First-principles data

r2SCAN run on PaWB2 in Pnma finished: spin polarisation of the current, negative for the minority spin = 0.0 %, lowest plasma frequency of any direction = 1.91 eV, highest plasma frequency of any direction = 2.64 eV, resistivity times mean free path = 20.1 10⁻¹⁶ Ω m², resistivity times mean free path, along the best axis = 16.2 10⁻¹⁶ Ω m², resistivity times mean free path, along the worst axis = 27.8 10⁻¹⁶ Ω m²
r2SCAN+rVV10 run on WCd2S4Cl2 in C222, #21 finished: net moment = 0.00 μB per atom
r2SCAN run on (101)-oriented tetragonal SnP surface finished: surface energy = 0.35 J/m²
r2SCAN+rVV10 run on CsPbF3 in R3m finished: volume = 25.8 Å³ per atom [experiment: CsPbF3 (Pm-3m): volume 21.77 Å³/atom (diffraction)]
r2SCAN run on S-Al2CuMg finished: share of sunlight that a flat surface absorbs = 31 %, plasmonic quality −ε1/ε2 at 250 nm = 1.97, reflectance at 250 nm = 74 %, transmittance of daylight through a film 10 nm thick = 13 %, contrast of the reflectance between polarisations at 250 nm = 6 points, ratio of the second-greatest to the greatest of the three principal plasma energies = 0.98
r2SCAN run on MoW2TaB4 in Pmm2, #25 finished: density = 13.55 g/cm³, energy above competing phases = 10 meV/atom, cohesive energy = 7.32 eV/atom, states at Fermi level = 0.33 per eV per atom
r2SCAN run on TaLiO2 in P6_3/mmc, #194 finished: density = 9.42 g/cm³, energy above competing phases = 56 meV/atom, cohesive energy = 6.33 eV/atom
r2SCAN run on Ti3Fe4Si in P4/mmm finished: density = 6.84 g/cm³, energy above competing phases = 83 meV/atom, cohesive energy = 5.01 eV/atom, states at Fermi level = 0.05 per eV per atom
PBE run on LaBeSi in P-6m2 finished: net moment = 0.16 μB per atom
LDA run on Ac2PI in R-3m finished: net moment = 0.00 μB per atom
HSE06 run on AgP2 in P21/c finished: computed band gap = 1.17 eV
PBEsol run on LiCdInS2 in P3m1 (remark: without LO-TO splitting) finished: top optical phonon = 377 cm⁻¹
scattering in proportion to the density of states in r2SCAN with spin-orbit coupling run on Cu2PmLiAs2 in P-3m1, #164 finished: Seebeck coefficient without doping at 300 K, with scattering in proportion to the density of states = -5 μV/K, Seebeck coefficient with 10²⁰ electrons per cm³ at 300 K, with scattering in proportion to the density of states = -4 μV/K, Seebeck coefficient with 10²⁰ holes per cm³ at 300 K, with scattering in proportion to the density of states = -5 μV/K
Boltzmann equation in r2SCAN+rVV10 run on Zn3PICl2 in Pm, #6 finished: mean lattice thermal conductivity at 300 K by the Boltzmann equation in r2SCAN = 1.88 W/(m K), lattice thermal conductivity in its worst direction at 300 K by the Boltzmann equation in r2SCAN = 1.36 W/(m K), share of the lattice thermal conductivity that is tunnelling between modes in r2SCAN with dispersion forces at 300 K = 5 %, mean width of the phonons, as a share of their frequency, in r2SCAN with dispersion forces at 300 K = 4.1 %, ratio of the best direction's lattice thermal conductivity to the worst's at 300 K by the Boltzmann equation in r2SCAN = 1.63
time-dependent LDA run on RhLiCs2Cl6 in Fm-3m, #225 finished: main peak of electron energy loss by TDDFT = 23.2 eV
r2SCAN run on AlNb4C3 in P6_3/mmc, #194 finished: volume = 13.0 Å³ per atom
HSE06 run on MgCsH3 in R-3m, #166 finished: computed band gap = 3.74 eV
r2SCAN+rVV10 run on HfFeTe in F-43m, #216 finished: hole mass in the heaviest direction = 1.10 mₑ, holes' distance to the next band at their edge = 0.00 eV, electrons' least distance to the next band, among the states near their edge = 0.42 eV, holes' least distance to the next band, among the states near their edge = 0.00 eV, complexity factor of the electrons = 11.1
r2SCAN, at 0 K, by one route run on MoNbNaO6 in R3, #146 finished: spontaneous polarisation = 69.3 μC/cm²
HSE06 run on CaOHF in Pmn2_1, #31 finished: energy of formation = -2.74 eV per atom
a calculation of effective masses (r2SCAN on HSE06's structure, without spin-orbit coupling) run on WZnSr2O6 in I4/m, #87 finished: mean hole mass in r2SCAN = 1.11 mₑ, density-of-states mass of the electrons = 3.77 mₑ, electron mass in the lightest direction = 1.40 mₑ, electron mass in the heaviest direction = 2.57 mₑ, electrons' distance to the next band at their edge = 0.64 eV, density-of-states mass of the holes = 6.45 mₑ
r2SCAN run on BiNaS2 in R-3m, #166 finished: energy of formation = -0.88 eV per atom
r2SCAN run on AgRbTe in P2_13, #198 finished: electron mass in the lightest direction = 0.24 mₑ, electron mass in the heaviest direction = 0.24 mₑ, density-of-states mass of the electrons = 0.23 mₑ, electrons' distance to the next band at their edge = 1.43 eV, electrons' least distance to the next band, among the states near their edge = 1.23 eV, hole mass in the lightest direction = 1.33 mₑ
r2SCAN run on RbLuO2 in R-3m finished: computed band gap = 3.80 eV
r2SCAN+D4 run on Sc2O2ICl in Pmm2, #25 (remark: or more) finished: electron mass in the heaviest direction = 50 mₑ, hole mass in the heaviest direction = 50 mₑ
r2SCAN+rVV10 run on AgAlSn2P4 in I-4 finished: volume = 23.2 Å³ per atom
r2SCAN run on antiperovskite InY3C finished: lowest plasma frequency of any direction = 0.72 eV, highest plasma frequency of any direction = 0.72 eV, root-mean-square Fermi velocity = 2.73 10⁵ m/s, resistivity times mean free path = 272.1 10⁻¹⁶ Ω m², resistivity times mean free path, along the best axis = 272.1 10⁻¹⁶ Ω m², resistivity times mean free path, along the worst axis = 272.1 10⁻¹⁶ Ω m²
HSE06 run on NbGaK2S4 in I-42m, #121 finished: computed least direct gap = 2.15 eV
r2SCAN+rVV10 run on Na3HTe in P6_3/mmc, #194 finished: volume = 20.8 Å³ per atom
r2SCAN+rVV10 run on Cs2O2 in Immm, #71 finished: computed least direct gap = 2.16 eV
r2SCAN run on RhNaO2 in P6_3/mmc, #194 finished: net moment = 0.00 μB per atom
r2SCAN run on Be2Ba7O6Te3 in R-3m, #166 finished: net moment = 0.00 μB per atom